Calculated properties

CuPt-ordered In0.5Ga0.5P, ε_biax = +1% in the (0001) plane by DFT-PBE (remark: without LO-TO splitting) => highest zone-center phonon frequency 335 cm-1; vs experiment: unstrained In0.5Ga0.5P (alloy, F-43m): highest zone-centre phonon = 372 cm⁻¹ (infrared transmission)
K5NaS3 (P-62m), on the lattice of K5NaSe3 by DFT-PBE => mean distance to the nearest neighbour 3.052 Å, mean distance from the S site to its first shell of neighbours 2.689 Å
trigonal PbSi5C6 (No. 156) by DFT-r2SCAN (remark: doubtful: it includes the strain energy of another functional's geometry) => formation energy 0.1 eV/atom
rhombohedral ordered Na0.5Li0.5PF6 (No. 166) by DFT-PBE => density 2.380 g/cm³, mean distance to the nearest neighbour 1.705 Å, lattice constant a 5.354 Å, lattice constant c 26.97 Å, mean distance from the P site to its 6 nearest neighbours 1.635 Å
orthorhombic ordered Hf0.5Zr0.5WRe (No. 44) by SevenNet-0 (machine-learned potential) (remark: without LO-TO splitting) => highest zone-center phonon frequency 174 cm-1
cubic barium lithium hydride (LiBaH3) (No. 221) by LAK => bulk modulus 40 GPa
rhombohedral WCu (No. 166) by EAM (force field) => volume 15 Å³/atom
ferroelectric lithium metatantalate by DFT-PBEsol => lattice constant a 5.140 Å, lattice constant c 13.77 Å, density 7.460 g/cm³, mean distance to the nearest neighbour 1.940 Å; vs experiment: a = 5.153, c = 13.78 Å (rhombohedral perovskite), density = 7450 kg/m³ (single crystal, trigonal 3m)
orthorhombic AuNi3 (No. 47) by EAM (force field) => lowest optical phonon at the zone centre (negative if imaginary) 90.09 cm⁻¹
gallium(III) antimonide-I by DFT-r2SCAN => shear modulus (Hill average) 31.85 GPa, Young's modulus (Hill average) 79.31 GPa, elastic constant C11 83.11 GPa, elastic constant C12 36.19 GPa, elastic constant C44 39.10 GPa; vs experiment: shear modulus = 35.4 GPa (zincblende, isotropic polycrystal average), Young's modulus = 76 GPa (cubic, 298 K), C11 = 88.34 GPa (single crystal, 300 K), C12 = 40.4 GPa (ZnS type, single crystal, adiabatic), C44 = 43.16 GPa (single crystal, 298 K)
trigonal Al5BN6 (No. 156), at 2.5 GPa by DFT-r2SCAN => mean electron effective mass 0.37 m_e
Nb3Al3C5 (P63/mmc) by PET-MAD-S 1.6 (machine-learned potential) (remark: without LO-TO splitting) => highest zone-center phonon frequency 871 cm-1
CoNiSi4 (R-3m) by PET-OMAD-S (machine-learned potential) => volume 13 Å³/atom
WNI, two-dimensional crystal, same cell size and shape as WNBr by DFT-PBEsol => calculated band gap 0.0 eV
tetragonal Fe5Cu3 (No. 139) by DFT (LDA) => net magnetic moment 1.7 μB/atom
monoclinic ordered CaSnSe1.5Te1.5 (No. 8) by DFT-PBEsol => density 5.279 g/cm³, mean distance to the nearest neighbour 2.814 Å, lattice constant a 16.49 Å, lattice constant b 5.112 Å, lattice constant c 7.059 Å, β of the conventional cell 97.81 °
tungsten(IV) telluride (WTe2), two-dimensional crystal, strained +1% along both in-plane axes by DFT-PBEsol => ionization energy 4.8 eV
tetragonal InTe (I4/mcm), -2.25% uniaxial strain along [110] by DFT-PBE => lattice constant a 8.521 Å, lattice constant c 7.227 Å, density 6.139 g/cm³, mean distance to the nearest neighbour 3.032 Å, shortest distance from Te to its first shell of neighbours 2.847 Å, longest distance from Te to its first shell of neighbours 2.855 Å; vs experiment: unstrained InTe (B37, I4/mcm): a = 8.444, c = 7.136 Å; unstrained InTe (I4/mcm): density = 6.29 g/cm³ (298 K)
orthorhombic HfTa3Si4 (No. 25) by PET-MAD-S 1.6 (machine-learned potential) (remark: doubtful: it relaxed to a cell whose proportions differ from the given one's by over 8%) => volume 16 Å³/atom
TaSnS4, sheet, -1.5% uniaxial strain in its plane, at right angles to a shortest lattice vector by CHGNet 0.3.0 (machine-learned potential) => energy relative to the unstrained cell 0.782 meV/atom, uniaxial stress, positive in tension -0.375 N/m
monteponite (cadmium monoxide) by DFT-r2SCAN (remark: doubtful: so small a gap may close between the k-points) => calculated band gap 0.1 eV; vs experiment: optical gap = 2.1 eV (mostly optical gaps, may exceed electronic gap)
trigonal Ga3P2As (No. 156) by GW (G0W0 from PBE) => calculated smallest direct gap 1.803 eV
orthorhombic LiGaSiO4 (No. 24), at 3 GPa by DFT (LDA) => mean electron effective mass 0.44 m_e
3R-molybdenum(IV) selenide, ε_biax = +0.75% in the (0001) plane by rev-vdW-DF2 => hole mass (harmonic mean over directions) 0.899 m_e, energy relative to the unstrained cell 1.465 meV/atom, mean in-plane stress, positive in tension 1.474 GPa; vs experiment: MoSe2 (phase not stated): hole mass = 0.67 m_e (monolayer, spin-resolved, lighter of two spin-split valence bands)